crystal	space group	experiment	method	remark	ΔEf [eV atom⁻¹]
Li₂SiGeTa₂O₁₀	C2	-	SevenNet-l3i5 (machine-learned potential)	-	-2.54
LaGa2	P6/mmm	formation enthalpy = -208 kJ/mol (give or take 0.025, by direct synthesis calorimetry)	MS2	doubtful: it includes the strain energy of another functional's geometry	-0.76